DFT results

Crystal & Symmetry & Case & expt. & Functional & Remark & Result \\
\hline
CsLuS$_2$ & #194 & - & - & DFT-HSE06 & - & calculated E$_g$^dir 3.923 eV \\
BaRu$_2$C$_2$ & #139 & in the BaFe$_2$C$_2$ lattice & - & BLYP & - & calculated energy band gap 0.00 eV \\
ZrTa2C2 & Immm & - & - & DFT-HSE06 & without LO-TO splitting & highest optical phonon frequency at Γ 666 cm⁻¹ \\
RbPBr$_6$ & #12 & (001) biaxial strain, ε = +1.5% & - & DFT-r2SCAN & without LO-TO splitting & highest optical phonon frequency at Γ 346 cm⁻¹ \\
Al3NP2 & P-4m2 & - & - & r2SCANh & - & calculated E$_g$^dir 1.262 eV \\
Pd$_3$FeAg$_2$ & #123 & - & - & HSE12 & doubtful: it relaxed to a cell whose proportions differ from the given one's by over 8% & calculated energy band gap 0.00 eV \\
Si3C & P3m1 & at 6 GPa & - & DFT-r2SCAN & - & a-axis lattice constant 3.347 Å; c-axis length 17.43 Å; mass density 2.836 g/cm³; average nearest-neighbor distance 2.000 Å; smallest first-neighbour distance of carbon 1.890 Å; longest C–neighbour distance in the first coordination sphere 2.009 Å \\
BaGaH$_5$ & #216 & - & - & DFT-PBEsol & without LO-TO splitting & highest optical phonon frequency at Γ 1755 cm⁻¹ \\
KRhSe2 & R3m & - & - & DFT-PBEsol & - & m$_h$* (harmonic average over directions) 1.296 m_0; shear modulus (VRH average) 29.26 GPa; Hill-averaged Young's modulus 75.12 GPa; C$_{11}$ 115.5 GPa; C$_{12}$ 44.96 GPa \\
Mg$_5$SeTe$_4$ & #119 & - & - & DFT-PBEsol & - & V/N 31.8 Å³ per atom \\
Ba$_4$Pd$_4$Te$_3$Se & #44 & (010) biaxial strain, ε = +1% & - & DFT-PBEsol & without LO-TO splitting & highest optical phonon frequency at Γ 163 cm⁻¹ \\
NbS$_2$Cl$_2$ & #12 & - & volume = 21.90 Å³/atom (diffraction) & r2SCAN+D3(BJ) & - & V/N 21.6 Å³ per atom \\